HfNi5 (F-43m) / r²SCAN / spin polarisation of the current, negative for the minority spin: 17 % / lowest plasma frequency of any direction: 2.84 eV / highest plasma frequency of any direction: 2.84 eV / resistivity times mean free path: 16.8 10⁻¹⁶ Ω m² / resistivity times mean free path, along the best axis: 16.8 10⁻¹⁶ Ω m² / resistivity times mean free path, along the worst axis: 16.8 10⁻¹⁶ Ω m²
K2Cu2ThS4 (C2/m), (001) surface / r²SCAN / ionization energy: 1.9 eV
PbFCl-type neodymium oxychloride / r2SCAN0 (remark: 4f levels left out) / theoretical band gap: 7.2 eV; vs expt.: NdOCl (P4/nmm): band gap = 4.57 eV (nanostructure)
TlCu$_2$VO$_5$ (No. 99) / a learned potential, on a structure that the potential relaxed and DFT didn't / volume by a learned potential, on a structure that it relaxed and DFT didn't: 14.78 Å³ per atom / formation energy by a learned potential, on a structure that it relaxed and DFT didn't: -1.312 eV per atom / energy above rivals by a learned potential, on a structure that it relaxed and DFT didn't: 119 meV per atom
(101) CrMnSi$_2$ surface (No. 4) / r2SCAN+rVV10 / surface energy: 2.3 J/m2
Cu2HgSiTe3S (Cm), (11-2) surface / HSE06, as a correction to r2SCAN+rVV10 (remark: a learned potential puts a cut that couldn't be used 0.06 J/m² lower) / ionisation energy by HSE06 at the most stable face: 5.18 eV / electron affinity by HSE06: 4.28 eV
MgScAlSe$_4$ (No. 74) / r²SCAN / density: 4.20 g/cm³ / energy above competing phases: 43 meV/atom / cohesive energy: 4.24 eV/atom
Zr3SnO (Cmcm) / r²SCAN / shear modulus: 54 GPa / Young's modulus: 144 GPa
(021) Co$_6$Pt$_2$Si surface (No. 63) / r²SCAN / surface energy: 2.0 J/m2
KAgCuNbSe$_4$ (No. 40) / r2SCAN+rVV10 / formation energy: -0.8 eV/atom
Cs$_2$NiO$_4$ (No. 62), element: O, face: (0 1 0) / r²SCAN / energy of a vacancy of O in a face: -0.46 eV
tin arsenide (No. 12) / HSE06 with spin-orbit coupling / excess of the least direct gap over the band gap by HSE06 with spin-orbit coupling: 0.00 eV / narrowing of HSE06's band gap by spin-orbit coupling: 0.01 eV